Relaxed structures from a DFT study of B on La's site in La2O3 (P-3m1)

They can include metastable forms and reference structures, such as a clean host or a free molecule. Learned potentials proposed many of the starting structures, and made any amorphous part.

A periodic cell (BLa47O72), relaxed in r2SCAN:
120
Lattice="-11.8058 -6.8161 0 0 -13.6322 0 -7.8705 0 12.2532" pbc="T T T"
O -7.908 -13.624 0.004
O -9.852 -10.152 0.001
O -3.904 -6.814 0.023
O -5.919 -3.431 0.034
O -8.025 -6.702 0.15
O -11.811 -13.777 0.158
O -10.05 -17.142 0.29
B -10.646 -17.488 1.538
La -9.784 -14.653 1.496
La -5.85 -14.743 1.516
La -11.825 -11.343 1.517
La -7.86 -11.286 1.513
La -3.876 -11.332 1.536
La -1.975 -8.008 1.463
La -9.923 -7.872 1.474
La -5.922 -7.943 1.52
La -3.895 -4.553 1.508
La -7.761 -4.528 1.499
La -1.94 -1.068 1.536
O -10.198 -18.662 2.139
O -11.426 -16.509 2.147
O -7.856 -15.88 2.108
O -5.902 -12.465 2.149
O -9.827 -12.43 2.16
O -11.798 -9.094 2.189
O -7.939 -9.024 2.164
O -3.961 -9.041 2.182
O -5.868 -5.682 2.174
O -1.959 -5.72 2.17
O -3.908 -2.274 2.169
O -2.102 -12.551 2.269
O -13.638 -14.862 3.846
O -9.853 -14.714 3.881
O -5.879 -14.747 3.941
O -9.878 -7.752 3.862
O -7.863 -4.567 3.887
O -11.813 -11.368 3.95
O -7.871 -11.297 3.962
O -3.986 -11.303 3.982
O -13.77 -7.978 3.998
O -5.947 -7.938 3.958
O -3.908 -4.563 3.962
La -13.859 -19.328 4.594
La -7.863 -15.887 4.594
La -13.741 -12.546 4.601
La -9.834 -12.46 4.619
La -5.923 -12.475 4.608
La -11.796 -9.076 4.631
La -7.934 -9.009 4.598
La -3.93 -9.044 4.63
La -5.892 -5.675 4.622
La -3.927 -2.294 4.611
La -11.728 -15.899 4.664
La -9.84 -5.574 4.673
O -11.869 -18.172 4.932
O -9.593 -16.885 6.088
O -15.684 -13.656 6.069
O -11.8 -13.656 6.087
O -7.888 -13.621 6.09
O -3.966 -13.601 6.116
O -13.763 -10.265 6.138
O -9.855 -10.151 6.073
O -7.913 -6.787 6.112
O -5.92 -3.44 6.084
O -5.929 -10.163 6.202
O -14.059 -16.859 6.267
O -11.83 -7.077 6.26
La -11.891 -4.554 7.545
La -13.807 -14.791 7.64
La -9.807 -14.761 7.641
La -15.728 -11.376 7.62
La -7.885 -11.334 7.647
La -13.768 -7.953 7.633
La -9.912 -7.927 7.639
La -7.867 -4.523 7.638
La -5.888 -1.115 7.626
La -15.802 -18.108 7.656
La -11.832 -11.37 7.664
La -5.97 -7.985 7.68
O -11.799 -15.931 8.229
O -9.897 -5.606 8.216
O -13.786 -12.5 8.32
O -9.841 -12.474 8.296
O -5.951 -12.487 8.312
O -15.748 -9.12 8.266
O -7.923 -9.085 8.336
O -5.891 -5.713 8.295
O -13.83 -5.643 8.281
O -7.834 -2.263 8.321
O -15.802 -15.841 8.41
O -11.847 -9.135 8.356
O -17.668 -7.936 10.047
O -13.768 -14.783 10.116
O -9.862 -14.756 10.065
O -15.759 -11.373 10.082
O -11.823 -11.4 10.108
O -7.909 -11.352 10.115
O -13.856 -7.887 10.109
O -9.876 -7.883 10.055
O -7.874 -4.616 10.098
O -11.866 -4.54 10.077
O -15.824 -18.134 10.178
O -17.772 -14.812 10.2
La -11.778 -15.905 10.728
La -17.705 -12.511 10.732
La -15.767 -9.113 10.727
La -13.815 -5.637 10.724
La -9.907 -5.642 10.705
La -7.864 -2.276 10.744
La -17.799 -19.352 10.784
La -15.719 -15.849 10.765
La -13.769 -12.49 10.761
La -9.847 -12.497 10.796
La -11.85 -9.078 10.757
La -8.002 -9.101 10.801
O -10.064 -10.003 12.128
O -7.816 -0.272 12.122
O -11.797 -13.644 12.247
O -13.85 -10.178 12.243
O -9.861 -3.466 12.219

A periodic cell (BLa47O72, charge +2), relaxed in r2SCAN with forces of up to 0.11 eV/Å left:
120
Lattice="-11.8058 -6.8161 0 0 -13.6322 0 -7.8705 0 12.2532" pbc="T T T"
O -7.924 -13.686 0.023
O -9.844 -10.206 0.041
O -11.805 -13.881 0.104
O -3.729 -13.498 0.132
O -7.913 -6.772 0.116
O -5.968 -3.422 0.08
O -10.966 -6.082 0.742
La -9.816 -8.105 1.431
La -7.801 -4.467 1.387
La -9.819 -14.894 1.454
La -5.887 -14.764 1.528
La -11.814 -11.411 1.519
La -7.87 -11.423 1.513
La -3.905 -11.304 1.496
La -1.992 -8.054 1.474
La -5.928 -7.941 1.499
La -3.916 -4.542 1.492
La -1.925 -1.071 1.523
O -12.11 -16.597 2.147
O -9.847 -12.564 2.141
O -5.883 -5.661 2.141
O -1.977 -5.731 2.126
O -3.874 -2.241 2.129
O -7.813 -15.888 2.223
O -5.878 -12.499 2.167
O -1.605 -11.927 2.191
O -11.827 -9.133 2.174
O -7.852 -9.15 2.166
O -3.975 -9.066 2.214
B -12.377 -17.893 2.557
O -11.694 -18.28 3.741
O -9.827 -7.822 3.822
O -8.048 -4.653 3.781
O -9.933 -14.865 3.853
O -13.721 -14.813 3.922
O -13.764 -7.831 3.874
O -3.938 -4.531 3.926
O -5.882 -14.784 3.973
O -11.805 -11.382 3.95
O -7.885 -11.403 3.966
O -3.902 -11.383 3.971
O -5.935 -7.938 3.958
La -7.893 -15.955 4.597
La -9.85 -12.57 4.572
La -13.794 -12.53 4.567
La -5.886 -12.501 4.605
La -11.79 -9.075 4.583
La -7.898 -9.102 4.585
La -3.958 -9.068 4.614
La -5.951 -5.658 4.555
La -3.895 -2.263 4.585
La -11.805 -15.93 4.716
La -13.778 -19.299 4.752
La -9.834 -5.712 4.853
O -13.775 -10.161 6.046
O -9.863 -10.134 6.05
O -13.621 -17.094 6.072
O -11.776 -13.729 6.107
O -7.942 -13.736 6.101
O -5.907 -10.217 6.101
O -15.668 -6.815 6.109
O -11.809 -6.759 6.075
O -7.93 -6.775 6.112
O -3.921 -6.811 6.063
O -9.892 -3.461 6.083
O -6.022 -3.497 6.051
La -15.76 -11.4 7.579
La -7.86 -11.354 7.618
La -11.807 -11.343 7.583
La -13.813 -7.971 7.635
La -5.902 -7.987 7.611
La -5.935 -1.151 7.635
La -15.76 -18.198 7.65
La -13.73 -14.745 7.663
La -9.811 -14.721 7.672
La -9.833 -7.983 7.669
La -7.845 -4.583 7.681
La -11.807 -4.517 7.728
O -15.692 -15.904 8.228
O -13.787 -12.484 8.237
O -5.915 -12.521 8.229
O -15.789 -9.136 8.245
O -11.83 -9.079 8.246
O -11.766 -15.881 8.349
O -9.836 -12.448 8.265
O -7.871 -9.11 8.276
O -13.762 -5.681 8.286
O -9.85 -5.678 8.299
O -5.888 -5.715 8.287
O -7.879 -2.321 8.32
O -15.736 -18.207 10.047
O -17.723 -14.791 10.032
O -11.838 -11.384 9.984
O -9.811 -7.941 10.045
O -13.688 -14.719 10.134
O -9.793 -14.703 10.132
O -15.752 -11.394 10.069
O -7.849 -11.359 10.078
O -17.706 -7.959 10.089
O -13.874 -7.933 10.062
O -7.854 -4.631 10.146
O -11.809 -4.521 10.158
La -15.719 -15.896 10.706
La -17.673 -12.573 10.736
La -13.757 -12.443 10.717
La -15.763 -9.126 10.705
La -11.839 -9.086 10.71
La -13.783 -5.694 10.732
La -7.87 -2.349 10.724
La -17.714 -19.291 10.798
La -11.728 -15.868 10.772
La -9.856 -12.374 10.77
La -7.891 -9.124 10.777
La -9.868 -5.726 10.754
O -10.161 -10.084 12.046
O -17.35 -16.881 12.21
O -13.753 -10.262 12.223
O -11.801 -6.857 12.219
O -9.809 -3.36 12.243
O -7.877 -0.178 12.167

A periodic cell (BLa47O72, charge -2), relaxed in r2SCAN:
120
Lattice="-11.8058 -6.8161 0 0 -13.6322 0 -7.8705 0 12.2532" pbc="T T T"
O -9.858 -10.307 0.032
O -3.96 -6.824 0.008
O -11.843 -13.807 0.132
La -5.872 -14.734 1.529
La -11.818 -11.426 1.542
La -7.887 -11.388 1.517
La -3.904 -11.306 1.526
La -9.895 -8.041 1.526
La -1.986 -8.022 1.537
La -5.951 -7.914 1.535
La -3.968 -4.535 1.512
La -1.931 -1.115 1.532
La -9.865 -14.911 1.604
La -8.047 -4.452 1.592
O -2.178 -12.603 2.201
O -9.843 -12.542 2.19
O -5.888 -12.468 2.186
O -7.879 -9.115 2.195
O -9.563 -5.97 2.207
O -2.005 -5.712 2.182
O -5.95 -5.641 2.16
O -3.924 -2.262 2.193
O -11.867 -16.188 2.256
O -7.805 -15.804 2.253
O -11.844 -9.169 2.251
O -3.975 -9.029 2.251
B -11.104 -17.229 2.776
O -11.814 -18.015 3.703
O -13.736 -14.759 4.004
O -5.905 -14.745 4.019
O -11.822 -11.388 3.987
O -7.869 -11.362 3.965
O -3.952 -11.299 4.014
O -13.767 -7.951 4.03
O -5.933 -7.929 3.999
O -3.956 -4.527 3.961
O -9.913 -14.697 4.079
O -9.882 -8.005 4.064
O -7.83 -4.523 4.063
La -13.763 -19.267 4.515
La -9.856 -5.628 4.495
La -7.935 -15.89 4.642
La -13.807 -12.474 4.634
La -9.828 -12.458 4.644
La -5.896 -12.476 4.634
La -7.89 -9.093 4.633
La -5.907 -5.661 4.623
La -3.95 -2.252 4.631
La -11.835 -9.109 4.666
La -3.944 -9.051 4.657
La -11.839 -15.762 4.944
O -13.704 -17.026 6.099
O -9.912 -17.041 6.143
O -15.722 -13.616 6.129
O -3.958 -13.585 6.15
O -13.799 -10.247 6.118
O -11.847 -6.632 6.074
O -11.841 -13.595 6.181
O -7.882 -13.605 6.192
O -9.813 -10.274 6.158
O -5.935 -10.229 6.161
O -7.867 -6.835 6.197
O -5.893 -3.4 6.168
La -15.754 -11.331 7.643
La -13.791 -7.899 7.609
La -9.798 -7.934 7.633
La -7.878 -4.575 7.641
La -15.774 -18.195 7.663
La -13.811 -14.72 7.702
La -9.821 -14.732 7.72
La -11.797 -11.351 7.67
La -7.874 -11.369 7.701
La -5.939 -7.955 7.659
La -11.816 -4.558 7.654
La -5.918 -1.135 7.65
O -11.803 -9.047 8.206
O -15.753 -15.907 8.274
O -11.82 -15.879 8.259
O -13.784 -12.459 8.313
O -15.732 -9.06 8.268
O -7.881 -9.111 8.34
O -13.803 -5.654 8.313
O -9.848 -5.676 8.313
O -5.898 -5.675 8.291
O -7.888 -2.3 8.293
O -9.835 -12.482 8.373
O -5.921 -12.505 8.36
O -13.78 -7.921 10.019
O -15.771 -18.199 10.093
O -9.866 -14.758 10.093
O -17.744 -14.743 10.062
O -13.766 -14.728 10.063
O -11.801 -11.356 10.072
O -15.757 -11.348 10.074
O -17.706 -7.971 10.069
O -9.813 -7.929 10.05
O -7.874 -4.627 10.107
O -11.821 -4.545 10.091
O -7.871 -11.381 10.187
La -15.714 -9.057 10.738
La -11.799 -9.065 10.725
La -17.726 -19.352 10.846
La -15.757 -15.901 10.762
La -11.832 -15.896 10.757
La -17.681 -12.504 10.761
La -13.766 -12.468 10.77
La -7.871 -9.11 10.834
La -13.819 -5.678 10.771
La -9.875 -5.685 10.759
La -7.886 -2.297 10.762
La -9.836 -12.486 10.867
O -15.695 -6.898 12.132
O -13.728 -16.958 12.222
O -17.463 -16.832 12.152
O -15.704 -13.596 12.235
O -11.841 -13.625 12.2
O -13.808 -10.185 12.228
O -10.119 -10.037 12.162
O -9.862 -3.465 12.24
O -7.88 -0.336 12.152

A periodic cell (BLa47O72, charge -4), relaxed in r2SCAN:
120
Lattice="-11.8058 -6.8161 0 0 -13.6322 0 -7.8705 0 12.2532" pbc="T T T"
O -5.896 -16.989 0.045
O -9.864 -10.237 0.004
O -9.962 -5.595 1.07
La -9.866 -14.865 1.525
La -5.831 -14.741 1.489
La -11.808 -11.429 1.496
La -7.862 -11.376 1.479
La -3.887 -11.315 1.5
La -9.918 -8.019 1.502
La -1.983 -7.985 1.506
La -5.929 -7.919 1.484
La -3.921 -4.524 1.48
La -7.842 -4.418 1.507
La -1.881 -1.074 1.527
O -9.818 -12.513 2.143
O -5.88 -12.469 2.142
O -7.882 -9.107 2.129
O -5.89 -5.644 2.146
O -7.781 -15.848 2.186
O -11.86 -15.688 2.241
O -2.174 -12.562 2.234
O -11.784 -9.188 2.19
O -3.971 -9.056 2.185
O -1.985 -5.694 2.168
B -10.518 -5.285 2.234
O -3.897 -2.269 2.161
O -5.852 -14.743 3.942
O -7.854 -11.368 3.924
O -9.743 -7.943 3.928
O -5.944 -7.92 3.944
O -7.829 -4.618 3.938
O -3.918 -4.538 3.942
O -13.813 -14.762 4.004
O -9.781 -14.744 3.995
O -11.791 -11.405 3.954
O -3.955 -11.313 3.979
O -13.749 -8.007 3.997
La -13.786 -19.35 4.531
La -11.768 -15.876 4.533
La -7.84 -15.93 4.612
La -13.762 -12.498 4.61
La -9.811 -12.493 4.597
La -5.883 -12.489 4.605
La -11.752 -9.087 4.616
La -7.866 -9.098 4.597
La -3.968 -9.067 4.639
La -5.891 -5.67 4.604
La -3.918 -2.269 4.608
La -9.896 -5.643 4.739
O -11.895 -18.123 5.063
O -11.776 -13.62 6.107
O -7.82 -13.607 6.122
O -3.934 -13.63 6.079
O -13.762 -10.253 6.124
O -9.807 -10.229 6.091
O -5.936 -10.215 6.13
O -3.955 -6.785 6.121
O -5.894 -3.399 6.086
O -11.773 -7.119 6.194
O -7.837 -6.849 6.192
O -9.554 -3.276 6.178
O -14.106 -16.866 6.278
La -11.864 -4.523 7.537
La -15.752 -18.12 7.646
La -13.813 -14.79 7.596
La -9.818 -14.778 7.585
La -11.785 -11.405 7.642
La -15.734 -11.347 7.619
La -13.729 -7.97 7.587
La -9.842 -7.968 7.639
La -5.964 -7.913 7.65
La -7.878 -4.514 7.61
La -5.881 -1.087 7.649
La -7.851 -11.36 7.666
O -11.815 -15.924 8.196
O -13.778 -5.675 8.228
O -9.891 -5.65 8.201
O -15.819 -15.85 8.341
O -13.783 -12.486 8.267
O -9.798 -12.492 8.3
O -5.909 -12.476 8.303
O -11.784 -9.162 8.303
O -15.739 -9.077 8.259
O -7.878 -9.125 8.345
O -5.887 -5.63 8.274
O -7.813 -2.234 8.304
O -13.731 -14.756 10.027
O -9.894 -14.791 9.974
O -17.78 -14.671 10.032
O -13.762 -7.94 9.994
O -9.831 -7.911 10.049
O -7.899 -4.582 10.028
O -15.738 -18.174 10.109
O -11.796 -11.424 10.058
O -15.741 -11.339 10.06
O -17.671 -7.91 10.109
O -11.837 -4.528 10.07
O -7.857 -11.367 10.154
La -11.801 -15.897 10.7
La -15.775 -15.838 10.731
La -17.725 -12.468 10.726
La -13.769 -12.499 10.721
La -15.705 -9.051 10.727
La -11.788 -9.117 10.72
La -13.78 -5.705 10.711
La -9.869 -5.666 10.702
La -7.894 -2.269 10.716
La -9.806 -12.528 10.808
La -7.866 -9.093 10.829
La -17.706 -19.291 10.852
O -17.524 -16.644 12.085
O -10.087 -10.074 12.113
O -8.099 -0.369 12.077
O -11.803 -13.655 12.192
O -15.679 -13.578 12.178
O -13.799 -10.191 12.194
O -15.564 -6.9 12.179
O -11.851 -6.78 12.215
O -7.904 -6.788 12.226
O -9.845 -3.481 12.201

A periodic cell (BLa47O72, charge -3, atomic moments summing to 0.5 μB), relaxed in r2SCAN:
120
Lattice="-11.8058 -6.8161 0 0 -13.6322 0 -7.8705 0 12.2532" pbc="T T T"
O -9.841 -10.201 0.028
O -0.012 -6.806 0.002
O -5.911 -17.014 0.073
O -10.034 -5.549 1.105
La -9.855 -14.85 1.533
La -5.833 -14.74 1.506
La -11.805 -11.426 1.505
La -7.848 -11.378 1.488
La -3.865 -11.323 1.519
La -9.888 -8.057 1.466
La -1.963 -8.002 1.524
La -5.918 -7.925 1.492
La -3.913 -4.531 1.491
La -7.793 -4.422 1.468
La -1.889 -1.083 1.531
O -7.883 -9.106 2.141
B -10.575 -18.892 2.242
O -7.784 -15.87 2.199
O -9.811 -12.511 2.152
O -5.871 -12.471 2.154
O -11.768 -9.173 2.195
O -3.966 -9.059 2.196
O -1.975 -5.698 2.175
O -5.892 -5.642 2.154
O -3.895 -2.269 2.173
O -11.833 -15.727 2.262
O -2.131 -12.561 2.257
O -7.851 -11.359 3.932
O -9.769 -7.884 3.886
O -5.95 -7.915 3.947
O -7.896 -4.624 3.89
O -13.806 -14.762 4.011
O -9.779 -14.76 4.005
O -5.849 -14.746 3.953
O -11.785 -11.409 3.956
O -3.95 -11.314 3.992
O -13.732 -7.998 4.002
O -3.925 -4.541 3.95
La -13.796 -19.339 4.558
La -11.782 -15.868 4.562
La -7.829 -15.934 4.624
La -13.766 -12.495 4.617
La -9.804 -12.499 4.603
La -5.884 -12.489 4.611
La -11.746 -9.097 4.622
La -7.879 -9.082 4.598
La -3.973 -9.056 4.65
La -5.91 -5.662 4.601
La -3.909 -2.271 4.613
La -9.874 -5.658 4.817
O -11.878 -18.132 5.075
O -11.773 -13.625 6.108
O -7.813 -13.609 6.125
O -3.92 -13.629 6.085
O -13.752 -10.251 6.122
O -9.802 -10.204 6.079
O -5.944 -10.202 6.134
O -3.968 -6.78 6.125
O -5.914 -3.42 6.075
O -11.733 -7.127 6.199
O -7.867 -6.827 6.168
O -9.529 -3.308 6.186
O -14.09 -16.864 6.281
La -15.74 -18.117 7.643
La -13.809 -14.79 7.607
La -9.804 -14.773 7.595
La -15.733 -11.358 7.621
La -13.723 -7.977 7.595
La -11.852 -4.519 7.559
La -7.868 -4.506 7.648
La -11.787 -11.409 7.652
La -7.845 -11.351 7.665
La -9.845 -7.977 7.672
La -5.958 -7.918 7.651
La -5.871 -1.085 7.652
O -11.801 -15.918 8.204
O -13.767 -5.679 8.232
O -9.882 -5.653 8.224
O -15.816 -15.849 8.342
O -13.781 -12.488 8.274
O -9.791 -12.487 8.296
O -5.898 -12.474 8.306
O -11.787 -9.167 8.324
O -15.734 -9.084 8.254
O -5.886 -5.638 8.286
O -7.802 -2.228 8.315
O -7.873 -9.121 8.354
O -13.724 -14.757 10.044
O -9.885 -14.783 9.986
O -17.774 -14.676 10.042
O -13.768 -7.938 10.009
O -15.728 -18.176 10.11
O -11.792 -11.429 10.069
O -15.738 -11.345 10.066
O -17.658 -7.905 10.108
O -9.826 -7.915 10.077
O -7.886 -4.582 10.066
O -11.831 -4.523 10.087
O -7.844 -11.372 10.155
La -11.788 -15.888 10.707
La -15.773 -15.835 10.733
La -17.712 -12.478 10.737
La -13.764 -12.499 10.73
La -15.7 -9.067 10.722
La -11.789 -9.121 10.744
La -13.766 -5.703 10.716
La -9.865 -5.669 10.723
La -7.887 -2.262 10.725
La -17.695 -19.29 10.831
La -9.798 -12.521 10.813
La -7.859 -9.101 10.839
O -17.494 -16.657 12.105
O -10.077 -10.085 12.127
O -8.07 -0.376 12.098
O -11.786 -13.659 12.22
O -15.675 -13.58 12.198
O -13.799 -10.191 12.203
O -15.606 -6.879 12.223
O -11.854 -6.778 12.226
O -9.848 -3.47 12.221

A periodic cell (BLa47O72, charge -1, atomic moments summing to 0.5 μB), relaxed in r2SCAN:
120
Lattice="-11.8058 -6.8161 0 0 -13.6322 0 -7.8705 0 12.2532" pbc="T T T"
O -7.983 -6.757 0.036
O -3.874 -6.834 0.012
O -11.807 -13.8 0.126
O -10.068 -17.153 0.257
La -1.975 -8.029 1.443
B -10.672 -17.492 1.501
La -5.838 -14.767 1.498
La -9.78 -14.677 1.466
La -11.812 -11.364 1.499
La -3.863 -11.353 1.521
La -7.85 -11.323 1.495
La -5.958 -7.945 1.534
La -9.879 -7.829 1.525
La -7.79 -4.604 1.526
La -3.87 -4.572 1.492
La -1.926 -1.089 1.516
O -10.239 -18.667 2.103
O -11.444 -16.508 2.11
O -7.851 -15.891 2.068
O -9.817 -12.457 2.147
O -5.885 -12.486 2.138
O -7.955 -9.096 2.146
O -11.791 -9.117 2.16
O -3.963 -9.063 2.161
O -5.82 -5.675 2.156
O -1.943 -5.746 2.159
O -3.899 -2.296 2.152
O -2.08 -12.57 2.25
O -13.628 -14.887 3.827
O -5.862 -14.756 3.921
O -9.863 -14.731 3.854
O -11.805 -11.407 3.934
O -9.963 -7.864 3.943
O -7.815 -4.46 3.927
O -7.854 -11.319 3.958
O -3.962 -11.333 3.968
O -13.777 -8.002 3.973
O -5.895 -7.99 3.961
O -3.902 -4.588 3.956
La -13.827 -19.359 4.58
La -11.72 -15.944 4.643
La -7.86 -15.859 4.581
La -13.742 -12.574 4.589
La -9.822 -12.476 4.61
La -5.901 -12.486 4.598
La -11.828 -9.127 4.631
La -3.902 -9.076 4.614
La -7.931 -9.004 4.566
La -5.911 -5.703 4.59
La -9.763 -5.626 4.603
La -3.928 -2.322 4.601
O -11.819 -18.22 4.9
O -9.594 -16.862 6.102
O -15.654 -13.698 6.068
O -11.795 -13.691 6.086
O -7.88 -13.63 6.078
O -3.956 -13.632 6.104
O -13.768 -10.302 6.129
O -9.859 -10.216 6.091
O -7.903 -6.79 6.058
O -5.887 -3.43 6.112
O -5.891 -10.196 6.208
O -14.016 -16.897 6.25
O -11.876 -7.102 6.293
La -11.872 -4.585 7.519
La -15.792 -18.136 7.647
La -13.787 -14.819 7.64
La -9.801 -14.788 7.647
La -15.717 -11.395 7.604
La -7.878 -11.357 7.631
La -13.77 -7.966 7.644
La -9.918 -7.961 7.617
La -7.86 -4.531 7.616
La -5.874 -1.141 7.627
La -11.816 -11.401 7.664
La -5.944 -8.015 7.665
O -11.785 -15.959 8.239
O -9.879 -5.639 8.196
O -13.772 -12.529 8.316
O -9.827 -12.501 8.302
O -5.94 -12.51 8.302
O -15.743 -9.145 8.272
O -7.91 -9.097 8.304
O -13.823 -5.657 8.28
O -5.887 -5.739 8.269
O -7.825 -2.281 8.323
O -15.783 -15.869 8.403
O -11.841 -9.168 8.354
O -17.669 -7.969 10.034
O -9.868 -7.914 10.031
O -13.76 -14.802 10.12
O -9.847 -14.782 10.071
O -15.749 -11.403 10.063
O -11.806 -11.424 10.107
O -7.893 -11.367 10.093
O -13.832 -7.914 10.103
O -11.841 -4.568 10.063
O -7.868 -4.637 10.071
O -15.818 -18.149 10.16
O -17.755 -14.842 10.182
La -11.771 -15.935 10.724
La -17.699 -12.528 10.71
La -15.761 -9.128 10.733
La -13.812 -5.658 10.725
La -9.891 -5.673 10.687
La -17.784 -19.39 10.771
La -15.702 -15.882 10.772
La -13.76 -12.505 10.751
La -9.822 -12.519 10.794
La -11.842 -9.101 10.76
La -7.992 -9.122 10.774
La -7.841 -2.301 10.756
O -10.049 -10.027 12.122
O -7.808 -0.274 12.098
O -11.775 -13.652 12.242
O -15.77 -13.638 12.242
O -17.707 -10.228 12.202
O -13.849 -10.211 12.223
O -13.749 -3.454 12.246
O -9.846 -3.497 12.208

A periodic cell (BLa47O72, charge +1, atomic moments summing to 0.9 μB), relaxed in r2SCAN:
120
Lattice="-11.8058 -6.8161 0 0 -13.6322 0 -7.8705 0 12.2532" pbc="T T T"
O -5.911 -16.997 0.021
O -7.935 -13.62 0.001
O -9.847 -10.241 0.034
O -11.827 -13.847 0.125
O -3.766 -13.492 0.125
O -9.526 -5.867 1.078
La -7.778 -4.386 1.437
La -9.856 -14.847 1.48
La -5.871 -14.711 1.518
La -11.827 -11.416 1.519
La -7.884 -11.393 1.504
La -3.9 -11.278 1.476
La -9.917 -8.117 1.453
La -2.021 -8.04 1.474
La -5.926 -7.946 1.524
La -3.921 -4.517 1.488
La -1.907 -1.067 1.477
O -5.897 -5.654 2.143
O -1.99 -5.715 2.14
O -3.908 -2.235 2.143
O -12.1 -16.545 2.168
O -7.829 -15.811 2.224
O -9.858 -12.533 2.166
O -5.884 -12.459 2.156
O -1.566 -11.891 2.155
O -11.868 -9.168 2.218
O -7.89 -9.114 2.163
O -3.992 -9.056 2.241
B -12.376 -17.842 2.566
O -11.71 -18.238 3.754
O -7.991 -4.564 3.848
O -13.735 -14.796 3.936
O -9.946 -14.834 3.903
O -3.899 -11.374 3.935
O -9.88 -7.85 3.865
O -13.773 -7.813 3.89
O -3.945 -4.52 3.934
O -5.884 -14.738 3.963
O -11.824 -11.385 3.972
O -7.893 -11.369 3.951
O -5.946 -7.929 3.981
La -7.878 -15.887 4.612
La -13.805 -12.519 4.582
La -9.848 -12.53 4.59
La -5.894 -12.462 4.603
La -11.834 -9.078 4.607
La -7.923 -9.087 4.584
La -3.958 -9.077 4.631
La -5.944 -5.638 4.566
La -3.913 -2.239 4.574
La -13.794 -19.285 4.74
La -11.824 -15.901 4.738
La -9.823 -5.691 4.769
O -13.68 -17.086 6.041
O -15.691 -20.399 6.116
O -9.918 -17.098 6.09
O -11.809 -13.697 6.122
O -7.924 -13.683 6.08
O -9.863 -10.163 6.062
O -5.904 -10.226 6.091
O -13.802 -10.137 6.051
O -7.96 -6.762 6.094
O -3.927 -6.8 6.075
O -11.815 -6.706 6.089
O -5.987 -3.431 6.053
La -9.865 -14.73 7.647
La -15.766 -11.354 7.571
La -11.803 -11.34 7.605
La -7.871 -11.35 7.631
La -13.82 -7.945 7.634
La -5.921 -7.949 7.601
La -5.949 -1.117 7.646
La -15.804 -18.188 7.689
La -13.777 -14.718 7.656
La -9.835 -7.959 7.656
La -11.819 -4.537 7.686
La -7.876 -4.548 7.666
O -15.733 -15.891 8.241
O -13.796 -12.451 8.237
O -11.833 -9.065 8.228
O -5.903 -5.665 8.249
O -11.841 -15.901 8.288
O -9.834 -12.457 8.265
O -5.945 -12.502 8.261
O -15.794 -9.092 8.252
O -7.874 -9.102 8.27
O -13.8 -5.657 8.298
O -9.856 -5.668 8.297
O -7.902 -2.281 8.275
O -17.747 -14.725 9.988
O -9.911 -14.73 10.02
O -15.755 -11.359 10.045
O -11.826 -11.379 10.002
O -13.859 -7.924 10.045
O -9.816 -7.925 10.034
O -15.792 -18.192 10.121
O -13.727 -14.687 10.106
O -7.875 -11.353 10.123
O -17.724 -7.932 10.106
O -7.881 -4.621 10.121
O -11.817 -4.533 10.117
La -15.767 -15.852 10.714
La -11.801 -15.891 10.741
La -17.69 -12.513 10.722
La -13.77 -12.422 10.714
La -15.776 -9.096 10.704
La -11.829 -9.075 10.703
La -13.8 -5.672 10.728
La -9.873 -5.707 10.744
La -7.939 -2.272 10.726
La -9.835 -12.461 10.789
La -7.875 -9.102 10.789
La -17.778 -19.301 10.904
O -10.184 -10.013 12.103
O -8.066 -0.354 12.146
O -17.479 -16.683 12.157
O -13.749 -10.232 12.232
O -15.637 -6.895 12.201
O -11.813 -6.849 12.232
O -9.856 -3.363 12.248
